Simulation summary

PBEsol predicts that Ca3BN2Br3 (#155) (+2% biaxial strain in the (0001) plane) has a directionally averaged hole effective mass (harmonic mean) of 2.988 m0, an E_strain of 2.598 meV per atom and an average in-plane stress (tensile positive) of 0.909 GPa.

r2SCAN+D3(BJ) gives GaTlSeTe (#164) a formation energy of -0.29 eV/atom.

PBEsol gives TaNb4N5 (Amm2) (+0.75% biaxial strain in the (001) plane) a mean atomic volume of 10.8 Å³/atom.

LDA predicts that Ge4SSe2Te (#6) (+3% uniaxial strain along [001]) has a computed band gap of 0.51 eV.

PBEsol gives VMnBa2Sb4 (#119) (-1.5% biaxial strain in the (001) plane) (remark: not the ground state; doubtful) a net magnetic moment μ of 0.20 μB/atom.

PET-MAD-S 1.6 (machine-learned potential) predicts that MoW2C2Si (#38) (+6.75% shear strain between [001] and [010]) has an E_strain of 7.044 meV per atom and a shear stress component of 3.425 GPa.

PBE gives AgBr (silver monobromide) (#216) (+1.5% biaxial strain in the (001) plane) (remark: without LO-TO splitting) a highest optical phonon frequency at Γ of 97 cm^-1. Experiment gives unstrained AgBr (Fm-3m) a highest zone-centre phonon of 85 cm⁻¹ (25 K, far-infrared reflection).

r2SCAN predicts that SnGeSi14 (P-42m) (+3% uniaxial strain along [001]) has a computed band gap of 0.41 eV.